Ca2SSe (R-3m) (uniaxial strain ε = -1.5% along [0001]) was studied in MS-PBEl, where its atomic volume equals 25.3 Å3/atom. Within mBEEF, TiIrAl5 (P4/mmm) is found to have an atomic volume of 15.9 Å3/atom. AuGeSb (P213) was studied in PET-OMAD-S (machine-learned potential), where its atomic volume equals 21.7 Å3/atom. Experiment gives ScNi2 (Fd-3m) a volume of 13.72 Å³/atom (diffraction). Within SevenNet-0 (machine-learned potential), ScNi2 (Fd-3m) is found to have an atomic volume of 13.7 Å3/atom. Y2TaNbO8 (C2) was studied in DFT-LDA, where its atomic volume equals 11.6 Å3/atom. Within BLYP, Na2LiAu3C6 (R32) is found to have an atomic volume of 21.4 Å3/atom. Within vdW-DF3-opt2, NaLa2TlTe4 (P2/m) is found to have an atomic volume of 35.7 Å3/atom. Within SCAN, full-Heusler Ba2AuSb is found to have an atomic volume of 34.9 Å3/atom. Within TM, B4PAsSb2 (I-42m) is found to have an atomic volume of 14.9 Å3/atom. Within DFT (r2SCAN), CSi2 (I-4m2) is found to have an atomic volume of 13.0 Å3/atom. Hf3TaN4 (P-6m2) was studied in r2SCAN-L, where its atomic volume equals 11.3 Å3/atom. Within HISS, Fr4Na4Te3Se (I4mm) (uniaxial strain ε = +3% along [110]) is found to have an atomic volume of 40.5 Å3/atom. Within DFT (PBEsol), BaSrS2O8 (R-3) is found to have an atomic volume of 14.4 Å3/atom. LaPtSiN (P4/nmm) was studied in r2SCAN+SOC, where its atomic volume equals 16.7 Å3/atom. Within DFT-LDA, GaSeF (P21/m) is found to have an atomic volume of 19.6 Å3/atom. Within EAM (force field), TaCuCo4 (F-43m) is found to have an atomic volume of 12.4 Å3/atom. Within vdW-DF-cx, Sr2AlSbO6 (I4/m) is found to have an atomic volume of 11.8 Å3/atom. Within DFT-LDA, InGaZnO4 (R3m) is found to have an atomic volume of 11.4 Å3/atom. ScRh2In (Fm-3m) was studied in SG4, where its atomic volume equals 16.1 Å3/atom. Ag2Cu3Al2 (C2/m) (uniaxial strain ε = -2% along [001]) was studied in hybrid DFT (HSE06), where its atomic volume equals 14.2 Å3/atom. Experiment gives AuSn (P63/mmc) a volume of 22.35 Å³/atom (diffraction). δ-AuSn (P63/mmc) was studied in DFT (PBEsol), where its atomic volume equals 22.5 Å3/atom. Within DFT-LDA, CaCdO2 (R-3m) is found to have an atomic volume of 12.9 Å3/atom. Within EAM (force field), CoFe8 (I4/mmm) is found to have an atomic volume of 11.7 Å3/atom. Within SOGGA, W3Te4 (P63/m) (uniaxial strain ε = +3% along [1-100]) is found to have an atomic volume of 23.2 Å3/atom.